{"formula": "hexagonal PRu2", "sg": "P-62m", "xc": "SevenNet-l3i5 (machine-learned potential)", "volume per atom [Å3/atom]": 13.5, "measured": "PRu2 (Pnma): volume = 13.09 Å³/atom (diffraction)"}
{"formula": "orthorhombic CaS4Zn3", "sg": "Amm2", "xc": "MACE-MPA-0 (machine-learned potential)", "remark": "without LO-TO splitting", "top zone-centre optical mode [1/cm]": 332}
{"formula": "monoclinic Pb2SeSnTe2", "sg": "Cm", "case": "-1.5% biaxial strain parallel to (100)", "xc": "PBEsol", "volume per atom [Å3/atom]": 30.5}
{"formula": "rhombohedral ordered Sn0.5Si0.5C", "sg": "R3m", "xc": "PBEsol", "lowest zone-center optical phonon frequency (negative if imaginary) [1/cm]": 167.3}
{"formula": "cubic AgMn2Te4", "sg": "Fd-3m", "xc": "PBEsol", "E_f [eV per atom]": -0.11}
{"formula": "CdPb5O6", "case": "sheet, +1% uniaxial strain in its plane, at right angles to a shortest lattice vector", "xc": "HSE06@PBE", "calculated direct band gap [eV]": 3.273}
{"formula": "trigonal GeSi2", "sg": "P-3m1", "case": "+1.2% biaxial strain parallel to (0001)", "xc": "GFN1-xTB (tight binding)", "volume per atom [Å3/atom]": 23.1}
{"formula": "BrHfN", "case": "isolated sheet, biaxial strain ε∥ = +1%", "xc": "revTPSS", "EA [eV]": 4.16}
{"formula": "hexagonal MoSe4Ta", "sg": "P-6m2", "case": "+3% biaxial (0001) strain at constant perpendicular cell length", "xc": "revPBE", "electronic density of states near the Fermi level (within about 0.2 eV) [states/eV per atom]": 0.434}
{"formula": "AlAs", "xc": "GFN1-xTB (tight binding)", "VRH shear modulus G [GPa]": 27.50, "E_Hill [GPa]": 72.47, "single-crystal elastic constant C11 [GPa]": 89.19, "single-crystal elastic constant C12 [GPa]": 54.79, "single-crystal elastic constant C44 [GPa]": 37.67, "measured": "shear modulus = 44 GPa, Young's modulus = 116 GPa, C11 = 119.9 GPa (zincblende), C12 = 57.5 GPa (zincblende), C44 = 59.4 GPa (cubic, 298 K)"}
{"formula": "Sr2Mn2O5", "sg": "P4/mmm", "case": "started as P4/mmm", "xc": "PBEsol", "remark": "not the ground state", "E_f [eV per atom]": -2.33}
{"formula": "Pd4Au3Ag2Cd3", "sg": "P-3m1", "xc": "r2SCAN", "volume per atom [Å3/atom]": 17.1}
{"formula": "ilmenite NaSbO3", "sg": "R-3", "xc": "PBEsol", "lowest zone-center optical phonon frequency (negative if imaginary) [1/cm]": 151.0, "mean clamped-ion dielectric constant": 3.307, "polarization-averaged long-wavelength refractive index": 1.819, "refractive index difference ne − no": -0.226, "measured": "refractive index = 1.75 (powder, commercial grade, about 95% pure), size of the birefringence = 0.21 (at 589 nm, optically negative, rotary compensator)"}
{"formula": "orthorhombic O6SnSr2Ti", "sg": "Pmm2", "case": "under 7.5 GPa pressure", "xc": "PET-OMat-S (machine-learned potential)", "volume per atom [Å3/atom]": 12.6}
{"formula": "monoclinic GeO6PbW", "sg": "P2", "case": "under 2 GPa pressure", "xc": "PBEsol", "remark": "doubtful", "CBM effective mass [m_e]": 1.87}
{"formula": "rhombohedral AlLiS2", "sg": "R-3m", "xc": "PET-OMat-S (machine-learned potential)", "K0 [GPa]": 65}
{"formula": "CdMg3O4", "sg": "P3m1", "case": "+5.4% shear strain between [0001] and [11-20]", "xc": "HSE06@PBE", "calculated band gap [eV]": 2.56}
{"formula": "monoclinic LiNbO3", "sg": "C2/m", "xc": "PBE", "E_f [eV per atom]": -2.58, "measured": "LiNbO3 (hexagonal, R3c): formation enthalpy = -1365.2 kJ/mol, or -2.8299 eV/atom (298 K)"}
{"formula": "orthorhombic ordered Sn0.5Ge0.25Si0.25", "sg": "Pmm2", "case": "+0.75% biaxial strain parallel to (001)", "xc": "GFN1-xTB (tight binding)", "volume per atom [Å3/atom]": 27.8}
{"formula": "1T-Se2Ta", "sg": "P-3m1", "case": "under 2 GPa pressure", "xc": "r2SCAN", "electronic density of states near the Fermi level (within about 0.2 eV) [states/eV per atom]": 0.439, "average vF [10⁵ m/s]": 6.176}
{"formula": "HO3PSn", "case": "isolated sheet, uniaxial strain εyy = +1.5%, y in-plane and ⊥ shortest lattice vector", "xc": "r2SCAN", "ionization potential (IP) [eV]": 6.40}
{"formula": "rhombohedral ordered MgTi0.5Hf0.5O3", "sg": "R3", "case": "at the lattice parameters of Mg2TiGeO6", "xc": "PBEsol", "mean nearest-neighbour (NN) spacing [Å]": 1.925, "mean bond length between the Hf site and its 6 nearest neighbours [Å]": 2.058}
{"formula": "monoclinic ordered Rb0.5K0.5Au3S2", "sg": "Cm", "xc": "PBE", "a [Å]": 20.27, "b [Å]": 4.452, "c lattice constant [Å]": 8.510, "density [g/cm³]": 6.833, "mean nearest-neighbour (NN) spacing [Å]": 2.498, "lattice parameter β (conventional cell) [deg]": 114.8}
{"formula": "orthorhombic MgO6Zn5", "sg": "C222", "case": "-3% [001] uniaxial strain", "xc": "SevenNet-0 (machine-learned potential)", "total energy per atom referenced to zero strain [meV/atom]": 1.668, "σ (uniaxial, tension positive) [GPa]": -1.352}
{"formula": "monoclinic Al3NPSb", "sg": "Cm", "case": "+1.5% [100] uniaxial strain", "xc": "PET-MAD-S 1.6 (machine-learned potential)", "total energy per atom referenced to zero strain [meV/atom]": 2.046, "σ (uniaxial, tension positive) [GPa]": 2.351}
{"formula": "tetragonal I2Sb", "sg": "I4/mmm", "xc": "vdW-DF-cx", "ρ0λ within the basal plane [10⁻¹⁶ Ω m²]": 15.37, "ρ0 × λ (∥ c) [10⁻¹⁶ Ω m²]": 27.60}
{"formula": "monoclinic ordered Sn0.5Si0.5O2", "sg": "C2/m", "xc": "SevenNet-l3i5 (machine-learned potential)", "E_f [eV per atom]": -1.99}
{"formula": "LiNbO3-type MgTiO3", "sg": "R3c", "xc": "PBE0", "calculated band gap [eV]": 5.78, "measured": "MgTiO3 (R-3): band gap = 3.7 eV (298 K)"}
{"formula": "TiNbSi4", "sg": "F222", "xc": "SevenNet-l3i5 (machine-learned potential)", "K0 [GPa]": 160}
{"formula": "tetragonal Cr2Hf2N5Zr", "sg": "I4/mmm", "case": "at the lattice parameters of Hf2ZrTi2N5", "xc": "rSCAN", "calculated band gap [eV]": 0.00}
{"formula": "orthorhombic InO4Ta", "sg": "Cmmm", "case": "-2% biaxial strain parallel to (100)", "xc": "PBE0@PBE", "calculated direct band gap [eV]": 5.002}
{"formula": "YGa3Al2N6", "sg": "Cm", "xc": "PET-OMAD-S (machine-learned potential)", "K0 [GPa]": 167}